Computed values

triclinic CrAu8Ag2 in P-1 | DFT-PBEsol (remark: not the ground state) | cell volume per atom: 17 Å3/atom
monoclinic NbCrMo4 in P2/m | DFT-PBEsol | cell volume per atom: 15 Å3/atom
monoclinic SnS in P2_1/m | rev-vdW-DF2 | cell volume per atom: 24 Å3/atom [measured: SnS (Pnma): volume = 24.54 Å³/atom (diffraction)]
VMn in Pm-3m | PET-OMat-S (machine-learned potential) | cell volume per atom: 12 Å3/atom [measured: volume = 12.19 Å³/atom (diffraction)]
cubic Ga4P3Bi in P-43m | SG4 | cell volume per atom: 22 Å3/atom
Sc2RuIr in Fm-3m | PET-MAD-S 1.6 (machine-learned potential) | cell volume per atom: 16 Å3/atom
monoclinic Ge11C in C2 | PET-MAD-S 1.6 (machine-learned potential) | cell volume per atom: 19 Å3/atom
tetragonal Ni4CuAl5 in P4/mmm | DFT-r2SCAN | cell volume per atom: 12 Å3/atom
Ta5Al in P2/m | DFT-PBEsol | cell volume per atom: 17 Å3/atom
orthorhombic CaMg5Cu2 in Immm | PET-MAD-S 1.6 (machine-learned potential) | cell volume per atom: 22 Å3/atom
trigonal Sr2SH2 in P-3m1 | DFT-PBEsol | cell volume per atom: 20 Å3/atom
orthorhombic Hf3Nb3Pd4Al6 in Amm2 | DFT-r2SCAN | cell volume per atom: 17 Å3/atom
monoclinic B2Al8P2Sb7As in Pm | DFT-r2SCAN | cell volume per atom: 25 Å3/atom
monoclinic ZrTi4Ir in C2/m | PET-OMat-S (machine-learned potential) | cell volume per atom: 17 Å3/atom
RhNi5Cu6 in P2/m | SevenNet-l3i5 (machine-learned potential) | cell volume per atom: 12 Å3/atom
orthorhombic Ca3Au6Si2Ge4 in Fmm2 | DFT-PBEsol | cell volume per atom: 20 Å3/atom